First-principles data

Compound	Symmetry	Case	Theory	Result	experiment
cubic Laves phase Au2Bi	-	-	r²SCAN+rVV10	volume 21.2 Å³/atom	volume 20.87 Å³/atom (diffraction)
ZrFeAs	P-62m	compare: mixture	LDA against the same mixture	LDA energy relative to the mixture of competing phases 14 meV atom⁻¹	-